CuPt-ordered InP₀.₅As₀.₅, +2% isotropic strain within the (0001) plane | HSE06 hybrid DFT (remark: doubtful: the step to a band edge, which was taken from another method's bands, may not hold here) | theoretical energy gap 0.57 eV
LiInAsCl (P6̄m2, hexagonal) | DFT (PBE) | theoretical energy gap 0.00 eV
4H-silicon carbide | PBE0@PBE | theoretical energy gap 3.84 eV [measured: band gap = 3.3 eV (4H)]
NaAgSe (P4/nmm, tetragonal), -0.75% isotropic strain within the (001) plane | HSE06 hybrid DFT | theoretical energy gap 1.09 eV
SrIBr (strontium bromide iodide) (P4/nmm, tetragonal) | HSE06+D3(BJ) | theoretical energy gap 4.06 eV [measured: SrIBr (Pnma): optical gap = 5.7 eV (78 K)]
Nb4BPTe2 (P-3m1), -0.75% biaxial strain in the (0001) plane | DFT (PBE) | theoretical energy gap 0.00 eV
Sn₂PbS₃ (P3̄m1, trigonal) | HSE06 hybrid DFT (remark: doubtful: the step to a band edge, which was taken from another method's bands, may not hold here) | theoretical energy gap 0.00 eV
orthorhombic zinc silicon nitride | WC | theoretical energy gap 3.15 eV
rhombohedral bismuth, under 4.5 GPa | r2SCAN+rVV10 | theoretical energy gap 0.00 eV [measured: Bi (R-3m) at ambient pressure: smallest direct gap = 0.01 eV (0 K, L-point gap of a semimetal, indirect band overlap)]
Ga₂AlAs₃ (I4̄m2, tetragonal) | HSE06@PBE | theoretical energy gap 1.64 eV
ScInAlN₃ (I4mm, tetragonal) | rSCAN | theoretical energy gap 1.20 eV
β-gallium(III) selenide | DFT-LDA | theoretical energy gap 0.82 eV [measured: band gap = 1.98 eV (β, 300 K, indirect, optical absorption)]
Au (gold) (R3̄m, rhombohedral) | DFT (PBEsol) | theoretical energy gap 0.00 eV [measured: Au (Fm-3m): band gap = 0 eV (a metal, no gap)]
TiTaTe₄ (P3̄m1, trigonal), -3% uniaxial deformation along [112̄0] | DFT-LDA | theoretical energy gap 0.00 eV
kochkarite (PbBi4Te7) (P-3m1), at 4 GPa | B3LYP (remark: doubtful: the step to a band edge, which was taken from another method's bands, may not hold here) | theoretical energy gap 0.95 eV [measured: PbBi4Te7 (P-3m1) at ambient pressure: band gap = 0.2 eV]
tausonite (strontium titanate), +1.2% uniaxial deformation along [111] | PBE0 | theoretical energy gap 4.04 eV [measured: unstrained SrTiO3 (perovskite, Pm-3m): band gap = 3.3 eV]
In₂SSe₂ (P3̄m1, trigonal), -1% isotropic strain within the (0001) plane | HSE06 hybrid DFT | theoretical energy gap 0.65 eV
Si₂HfMo₂N₅ (R3m, rhombohedral) | DFT (PBEsol) | theoretical energy gap 0.00 eV
GeSiC2 (P-6m2) | GW (G₀W₀@PBEsol) | theoretical energy gap 2.15 eV
ScTaO₄ (scandium tantalate) (P4̄m2, tetragonal) | DFT (PBEsol) | theoretical energy gap 2.48 eV
BaFeO₃ (Pm3̄m, cubic), sheared by +0.75% between the [001] and [110] axes | WC | theoretical energy gap 0.00 eV
RbKO (P4/nmm, tetragonal) | HSE06 hybrid DFT | theoretical energy gap 2.81 eV
GaBP₂ (P6̄m2, hexagonal) | PBE0@PBE (remark: doubtful: the step to a band edge, which was taken from another method's bands, may not hold here) | theoretical energy gap 1.19 eV
ordered Ga₁.₅In₀.₅O₃ (R3, rhombohedral) | DFT (PBE) | theoretical energy gap 1.83 eV [measured: Ga1.5In0.5O3 (alloy, monoclinic beta-Ga2O3 type (dominant), C2/m): band gap = 4.55 eV (film)]
chalcopyrite MgSnP₂ | HSE06@PBE | theoretical energy gap 1.90 eV
Mg5ZnS6 (C2/m), +2% uniaxial strain along [100] | HSE06@PBE | theoretical energy gap 2.77 eV
ordered Mg₀.₅Zn₀.₅Ga₀.₅Al₁.₅O₄ (R3m, rhombohedral), +0.8% isotropic strain within the (0001) plane | HSE06@PBE | theoretical energy gap 5.70 eV
GaSe (gallium selenide) (P6₃/mmc, hexagonal) | PBE+D4 | theoretical energy gap 0.00 eV [measured: GaSe (layered): band gap = 2.05 eV]
A15 Ti3Ir (Pm-3n), -3% biaxial strain in the (111) plane, other dimensions held | r2SCAN meta-GGA | theoretical energy gap 0.00 eV [measured: unstrained Ti3Ir (Pm-3n): band gap = 0 eV (a metal, no gap)]
ordered Na₀.₅Li₀.₅SbF₆ (R3̄m, rhombohedral) | HSE06@PBE | theoretical energy gap 7.39 eV
Sn₃Sb₄ (P6₃/m, hexagonal), under 3 GPa | HSE06 hybrid DFT | theoretical energy gap 0.00 eV
ordered Hf₀.₇₅Zr₀.₂₅O₂ (P4̄m2, tetragonal), +2% isotropic strain within the (110) plane | DFT (PBEsol) | theoretical energy gap 4.15 eV